Calculations on Ti<sub>5</sub>In<sub>2</sub>Sb [#139] with HSE06 (remark: doubtful: it includes the strain energy of another functional's geometry) yield a heat of formation of -0.3 eV/atom.
Calculations on BaMgSeSO<sub>8</sub> [#146] with r2SCAN yield a B<sub>0</sub> of 55 GPa.
Calculations on a zinc atom occupying a mercury lattice site (Zn<sub>Hg</sub>) in Ag<sub>2</sub>HgSiSe<sub>2</sub>Te<sub>2</sub> [#5] (1 in 4) with optPBE-vdW yield a calculated energy gap between occupied and unoccupied states of 0.158 eV.
Calculations on Ta4NbW11 [P-4m2] with r2SCAN+SOC yield an electronic density of states near the Fermi level (within about 0.4 eV) of 0.454 states/eV per atom.
With PBEsol, we obtain for Ir2CoPt [R3m] an electronic density of states near the Fermi level (within about 0.2 eV) of 1.134 states/eV per atom, an average Fermi velocity of 4.161 10⁵ m/s, a spin polarization near E<sub>F</sub> of -17.54 % and a maximum spin magnetic moment on a single atom of 1.638 μ_B.
With HSE06, we obtain for an arsenic atom occupying a selenium lattice site (As<sub>Se</sub>) in Cu<sub>3</sub>PSe<sub>4</sub> [#215] (1 in 16) an electronic density of states near the Fermi level (within about 0.4 eV) of 0.221 states/eV per atom.
Calculations on the (110) facet of cubic HgF<sub>2</sub> (21.5 Å film) with HSE06 yield a calculated E<sub>gap</sub> of 2.8 eV.
With r2SCAN-L, we obtain for a platinum atom occupying a copper lattice site (Pt<sub>Cu</sub>) (site 3 of 4) in Mg<sub>3</sub>Cu<sub>8</sub>Zn [#8] (1 in 24) (remark: doubtful: it includes the strain energy of another functional's geometry) a ΔE<sub>sub</sub> of -1.0 eV.
With OFR2, we obtain for MoNi<sub>4</sub> [#87] a cell volume per atom of 11 A^3/atom. Experimentally, MoNi4 (I4/m) has a volume of 11.66 Å³/atom (diffraction).
With PBEsol+DMFT, we obtain for AgCuFe2O4 [P-6m2] a largest local d moment surviving at long times in the paramagnet of 4.734 μ_B and a largest instantaneous d-shell magnetic moment of 4.758 μ_B.
Calculations on Hf₂Pt₂AlBi [No. 122] with r2SCANh yield a calculated E<sub>gap</sub> of 1.3 eV.
Calculations on Sc<sub>2</sub>GaAlN<sub>4</sub> [#10] with SCAN yield a calculated largest gap near E<sub>F</sub> of 1.515 eV and a calculated energy gap between occupied and unoccupied states of 1.515 eV.
With HSE06, we obtain for a (010) thin film of Ru<sub>2</sub>CuAl<sub>3</sub> (about 12 Å thick ({110} on the underlying cubic axes), with Co for the outermost Ru) a magnetization M of 0.3 Bohr magnetons per atom.
Calculations on a neutral lanthanum antisite on the strontium site (La<sub>Sr</sub>) in SrLaAsS [#160] (28-atom cell, from the pure elements) with r2SCAN yield a defect formation enthalpy ΔH<sub>f</sub> of -0.3 eV.
With SG4, we obtain for Al substituting for Si in Hf6NiSi2 [P-62m] (1 in 6) an electronic density of states near the Fermi level (within about 0.4 eV) of 0.871 states/eV per atom.
Calculations on the (11-20) facet of Ni<sub>2</sub>CuAl<sub>4</sub> [#166] (4.1 Å film) with HSE06 yield a work function φ of 4.7 eV.
Calculations on the neutral barium vacancy (V<sub>Ba</sub>) (3-fold site) in Ba<sub>2</sub>GeNAs [#11] (40-atom cell, from the pure elements) with LAK (remark: doubtful: it includes the strain energy of another functional's geometry) yield a defect formation enthalpy ΔH<sub>f</sub> of 3.4 eV.
With r2SCAN+D3(BJ), we obtain for a neutral lithium antisite on the zirconium site (Li<sub>Zr</sub>) in Rb<sub>2</sub>Li<sub>2</sub>ZrTe<sub>4</sub> [#5] (36-atom cell) a total magnetization of the cell of 1 μ_B and a maximum spin magnetic moment on a single atom of 0.164 μ_B.
With HSE06, we obtain for the (010) facet of ScPtGaAl [#36] (9.7 Å film) (remark: doubtful: it includes the strain energy of another functional's geometry) a surface energy per unit area of 1.6 J/m².
Calculations on the neutral yttrium vacancy (V<sub>Y</sub>) in Ca<sub>3</sub>Y [#129] (32-atom cell) with LDA yield an electronic density of states near the Fermi level (within about 0.4 eV) of 1.326 states/eV per atom.
With HSE06, we obtain for a neutral Cu-on-Si antisite in CaCu6Si2 [P4/mmm] (36-atom cell, from the pure elements) (remark: doubtful: it includes the strain energy of another functional's geometry) a defect formation enthalpy ΔH<sub>f</sub> of 1.0 eV.
With PET-MAD-S 1.6 (machine-learned potential), we obtain for RaI<sub>4</sub> [#2] a cell volume per atom of 45 A^3/atom.
With r2SCAN-L, we obtain for a neutral antimony antisite on the palladium site (Sb<sub>Pd</sub>) (site 1 of 4) in Nb<sub>2</sub>Pd<sub>9</sub>Sb [#123] (24-atom cell) an electronic density of states near the Fermi level (within about 0.4 eV) of 0.694 states/eV per atom.
With HSE06, we obtain for BiAs<sub>3</sub>Se<sub>3</sub>O<sub>4</sub> [#38] a calculated E<sub>gap</sub> of 0.6 eV.
With HSE06, we obtain for a (001) thin film of MoPt<sub>6</sub>Ni<sub>5</sub> (about 11 Å thick ({110} on the underlying tetragonal axes), with Pd for the outermost Ni) (remark: doubtful) a work function φ of 5.0 eV.
Calculations on the neutral selenium vacancy (V<sub>Se</sub>) (site 2 of 4) in Pb<sub>6</sub>SnSe<sub>4</sub>Te<sub>3</sub> [#8] (42-atom cell, from the pure elements) with AM05 (remark: doubtful: it includes the strain energy of another functional's geometry) yield a defect formation enthalpy ΔH<sub>f</sub> of 2.3 eV.
With r2SCAN, we obtain for V substituting for Cr in Y2CrMoCSi2 [Cm] (1 in 4) a ΔE<sub>sub</sub> of -0.7 eV.
With LDA, we obtain for a neutral indium antisite on the gold site (In<sub>Au</sub>) in AuCu<sub>2</sub>In [#119] (36-atom cell) an electronic density of states near the Fermi level (within about 0.4 eV) of 0.256 states/eV per atom.
With r2SCAN, we obtain for a neutral Se vacancy in CsGaSe2 [C2/c] (32-atom cell) an avg. 1NN radial relaxation around the defect (+ outward, − inward) of -0.187 Å and a maximum host-atom displacement of 0.365 Å.
Calculations on the (100) facet of ZrNi<sub>2</sub>Si<sub>2</sub> [#129] (5.7 Å film) with OFR2 yield an electronic density of states near the Fermi level (within about 0.2 eV) of 0.616 states/eV per atom.
With HSE06, we obtain for the (11-20) facet of RbMgRhCl<sub>6</sub> [#149] (12.5 Å film) an average nearest-neighbour interatomic distance of 2.423 Å, a vertical distance between the film's topmost and bottommost nuclei of 12.25 Å and a minimum atomic pair distance r<sub>min</sub> of 2.228 Å.
Calculations on the (11-20) facet of TiAgIn [#194] (7.0 Å film) with r2SCAN yield a work function φ of 4.5 eV.